Within the RPA on formation and cohesion (on r2SCAN's orbitals), rhombohedral ScZn$_2$LiS$_4$ in R$\bar{3}$m, #166 is found to have a formation energy by the RPA of -1.47 eV per atom and a cohesive energy by the RPA of 3.79 eV per atom.
orthorhombic TiCuLa$_2$O$_6$ in Pca2$_1$, #29 was studied in HSE06 hybrid DFT, where its largest atomic moment equals 0.68 μB, its magnetisation equals 0.00 T and its lead of parallel spins over the best other order equals -164 meV per magnetic atom.
Within r2SCAN meta-GGA, Mn2Pt4ZnGa in P4/mmm is found to have a volume of 14.6 Å³/atom.
Within r2SCAN+rVV10, the hexagonal BiAuCa (10$\bar{1}$3) surface in P6$_3$/mmc, #194 (remark: perhaps lowered by a distortion) is found to have a surface energy of 0.61 J/m2.
orthorhombic HgCeRbO$_3$ in Amm2, #38 was studied in r2SCAN meta-GGA, where its volume equals 18.9 Å³/atom.
rhombohedral VTiMg$_2$N$_4$ in R$\bar{3}$m, #166 was studied in r2SCAN meta-GGA (remark: the magnetic order is undecided), where its net magnetic moment equals 0.00 μB/atom.
monoclinic RhAl$_2$O$_5$ in P2$_1$/c, #14 was studied in r2SCAN meta-GGA, where its density equals 5.35 g/cm³, its cohesive energy equals 5.71 eV/atom and its states at Fermi level equals 0.069 per eV per atom.
Within r2SCAN meta-GGA, double perovskite WFeSr$_2$O$_6$ is found to have a largest atomic moment of 3.65 μB, a magnetisation of 0.38 T, a size of the spin polarisation at Fermi level of 100 % and a lead of parallel spins over the best other order of 42 meV per magnetic atom. Experimentally, it has an ordered moment of 3.86 μB (for Fe, 10 K, neutron powder diffraction).